farringtonite magnesium phosphate(011) surface (P2₁/c)
functional: r²SCAN
surface energy σ: 0.76 J/m²

calcium fluoride (Fm3̄m)
functional: r²SCAN+rVV10
ρ: 3.26 g/cm3
formation energy with respect to competing phases: -1358 meV/atom
cohesive energy of the solid: 5.62 eV per atom
measured: density = 3.18 g/cm³ (cubic, 293 K), cohesive energy = 1548 kJ/mol (enthalpy of atomization)

monoclinic NiP2 (C2/c)
functional: r²SCAN+rVV10
bulk modulus B_0: 123 GPa

distrontium cuprate (Immm)
functional: r²SCAN+U
volume per atom: 14.5 Å³/atom
measured: volume = 14.54 Å³/atom (diffraction)